PET-MAD-S 1.6 (machine-learned potential) run on Hg₄S₂SeTe (space group I-4, No. 82) finished: mean atomic volume = 29 Å3/atom
r2SCAN meta-GGA run on LuZrCu₂Ga₂ (space group P-6m2, No. 187) finished: mean atomic volume = 17 Å3/atom
AM05 run on CsRbLi4Sb2 (space group Pmm2) finished: mean atomic volume = 31 Å3/atom
CHGNet 0.3.0 (machine-learned potential) run on SnS (space group Pnma, No. 62), +2.4% uniaxial strain along [001] (remark: doubtful: it relaxed to a cell whose proportions differ from the given one's by over 8%) finished: mean atomic volume = 26 Å3/atom [observed: unstrained SnS (Pnma): volume = 24.31 Å³/atom (diffraction)]
PET-OMat-S (machine-learned potential) run on Mo₄S₇Te (space group R3m, No. 160) finished: mean atomic volume = 20 Å3/atom
PET-MAD-S 1.6 (machine-learned potential) run on La₂AlTe (space group Cmcm, No. 63) finished: mean atomic volume = 32 Å3/atom
r2SCAN meta-GGA run on CsNaCdO₂ (space group C2/m, No. 12) finished: mean atomic volume = 19 Å3/atom
rVV10 run on BiSbSTeSe (space group Cm, No. 8) finished: mean atomic volume = 30 Å3/atom